DFT results

Calculations on HfPtSn [F-43m] with hybrid DFT (HSE06) yield a mean atomic volume of 21.2 Å³ per atom. Experiment gives it a volume of 20.94 Å³/atom (diffraction).
Calculations on γ′-AlNi<sub>3</sub> [No. 221] with rVV10 yield a lattice constant a of 3.583 Å. As measured, AlNi3 (Pm-3m) has a = 3.56 Å.
With r2SCAN+D4, we obtain for SrB<sub>4</sub>O<sub>7</sub> [No. 31] a lattice constant a of 10.689 Å, a lattice parameter b of 4.418 Å and a lattice parameter c of 4.228 Å. Experiment gives SrB4O7 (Pmn21) a = 10.706, b = 4.431, c = 4.237 Å (diffraction, on the paper's own axes).
With DFT (r2SCAN), we obtain for Yb2Ti2O7 [Fd-3m] an Yb spin moment of 0.89 Bohr magnetons. In experiments on it, the ordered moment is 0.87 μB (for Yb, neutron powder diffraction).
With AM05, we obtain for wurtzite-derived Zn<sub>2</sub>PN<sub>3</sub> a calculated E<sub>gap</sub> of 2.76 eV. As measured, it has a band gap of 4.2 eV (powder, N K-edge X-ray emission and absorption spectroscopy).
Calculations on fluorite CdF2 [Fm-3m] with DFT (LDA) yield a zone-centre transverse optical phonon frequency of 237 1/cm. When it is measured, the zone-centre TO phonon is 200 cm⁻¹ (fluorite, far-IR reflectance).
With DFT (PBEsol), we obtain for rock salt SrS [No. 225] a static ε<sub>r</sub> of 11.5. When SrS (Fm-3m) is measured, the static permittivity is 9.4.
With DFT (PBE), we obtain for Tl2Cu2SnS4 [Ibam] a calculated direct gap E<sub>g</sub>^dir of 0.60 eV.